At the GW (G₀W₀@PBE) level, Cl2KTl (space group #164) shows a computed band gap of 5.67 eV.

According to GGA-PBE, B2C6Cs (space group #38) (uniaxial strain ε = -1.6% along [010]) has a longest distance from C to its first shell of neighbours of 1.535 Å and a mean transverse strain of 0.295 %.

According to GGA-PBE, LaNaO6Zr2 (space group #121) (+3% biaxial strain in (001), no Poisson relaxation) (remark: doubtful) has a mean electron mass of 2.48 electron masses.

At the MACE-MPA-0 (machine-learned potential) level, Co3MoRu2 (space group #156) shows a shear modulus (Hill average) of 95.69 GPa, a Young's modulus (Hill average) of 252.8 GPa, an elastic constant C11 of 385.6 GPa, an elastic constant C12 of 197.7 GPa, an elastic constant C13 of 141.6 GPa and an elastic constant C33 of 387.5 GPa.

At the GGA-PBE level, KCuCrN2 (space group P-4m2) shows a density of 3.905 g/cm³, a mean distance to the nearest neighbour of 2.158 Å, a lattice constant a of 3.548 Å, a lattice constant c of 6.169 Å and a mean distance from the Cr site to its 4 nearest neighbours of 1.997 Å.

At the GGA-PBE level, CuNi (space group #65) (remark: doubtful) shows a density of states within about 0.2 eV of the Fermi level of 0.910 states/eV per atom.

According to GGA-PBE, a two-dimensional crystal of AlHO2 (remark: doubtful: the differences between the cells may be largely numerical noise or rounding) has a hole mass (harmonic mean over directions) of 0.771 m_e.

According to HSE, trigonal Se (space group #154) has a computed band gap of 1.62 eV. In experiments on it, the band gap is 1.8 eV (hexagonal selenium, quoted experimental value).

At the rSCAN level, zincblende SiSn shows a mean electron mass of 0.14 electron masses.

According to DFT-LDA, FePdNi2 (space group R3m) has a net moment of 1.05 μB per atom.

At the GGA-PBEsol level, C2TaW3 (space group #194) (P = 12 GPa) shows a density of states within about 0.4 eV of the Fermi level of 0.655 states/eV per atom.

At the PBE+D3(BJ) level, S7SeSn4 (space group #8) (biaxially strained by +3% in the (100) plane) (remark: doubtful) shows a mean electron mass of 0.39 electron masses.

At the DFT-LDA level, MgO4Sn3 (space group #38) (biaxially strained by +0.8% in the (001) plane) shows a computed smallest direct gap of 1.911 eV.

According to GGA-PBE, O6Si2Ti (space group #21) (P = 6 GPa) has a computed smallest direct gap of 4.411 eV.

At the PET-OMat-S (machine-learned potential) level, tetragonal O3W (space group #129) shows a volume of 14.3 Å³ per atom. In experiments on O3W (P4/nmm), the volume is 13.83 Å³/atom (diffraction).

At the SevenNet-0 (machine-learned potential) level, TiNb2TaO8 (space group Pm) shows a lowest optical phonon at the zone centre (negative if imaginary) of 57.98 cm⁻¹.

According to GGA-PBE, IrPt3Si4 (space group #6) (biaxially strained by -3% in the (001) plane) has a volume of 14.6 Å³ per atom.

According to rigid-ion Morse (force field), GdScO3 (space group Pnma) (+0.8% uniaxial strain along [010]) has a volume of 12.8 Å³ per atom. Measurements on unstrained GdScO3 (Pnma) find a volume of 12.47 Å³/atom (diffraction).

According to GGA-PBEsol, TiRuCN (space group Cm) has a mean distance from the Ru site to its 6 nearest neighbours of 2.141 Å.

According to GGA-PBEsol, BiFeO3 (space group #161) (remark: not the ground state; doubtful) has a density of 9.087 g/cm³, a mean distance to the nearest neighbour of 2.025 Å, a lattice constant a of 5.449 Å, a lattice constant c of 13.34 Å and a mean distance from the Fe site to its 6 nearest neighbours of 1.958 Å. When it is measured, the density is 8.39 g/cm³ (polycrystal, X-ray) and a = 5.58, c = 13.9 Å (rhombohedral R3c perovskite, 298 K, hexagonal axes).

At the GGA-PBEsol level, a two-dimensional crystal of Se4WZr shows a computed band gap of 0.00 eV.

According to GGA-PBEsol, MnTe (space group P63/mmc) (+3% biaxial strain in the (11-20) plane, other dimensions held) has a net moment of 0.00 μB per atom.

At the GGA-PBEsol level, Ge3Hf3N8 (space group #166) shows an energy of formation of -0.84 eV per atom.

According to GGA-PBEsol, Sr2PbSnO6 (space group P4/mmm) has a volume of 14.3 Å³ per atom.

According to GGA-PBEsol, HfZrNbN3 (space group P3m1) (+0.8% biaxial strain in the (0001) plane) has a volume of 11.3 Å³ per atom.

According to GGA-PBE, O6ScTi2Y (space group #156) (P = 6 GPa) has a density of states within about 0.2 eV of the Fermi level of 0.402 states/eV per atom, a spin polarisation near the Fermi level of 94.42 % and a largest spin moment on one atom of 0.900 μB.

At the revPBE level, LaSb5O12 (space group R-3m) (+1.2% biaxial strain in the (0001) plane) shows a mean electron mass of 1.17 electron masses.

According to PBE+D3(BJ), trigonal Te (biaxially strained by -1% in the (10-10) plane) has an energy relative to the unstrained cell of 1.619 meV/atom and a mean in-plane stress, positive in tension of -0.717 GPa.

According to PBE+D3, CdZnSe2 (space group Pmc21) has an energy of formation of -0.59 eV per atom.

According to DFT-LDA, Ga3InS2Se2 (space group #156) (uniaxial strain ∥ [11-20]: +2%, transverse dimensions constant) has a mean electron mass of 0.11 electron masses.

According to rev-vdW-DF2, Sn2Si4C3Ge3 (space group P3m1) has a volume of 17.5 Å³ per atom.

According to optB88-vdW, In2LiMg2Ni3 (space group #115) (remark: doubtful: it includes the strain energy of another functional's geometry) has an energy of formation of -0.24 eV per atom.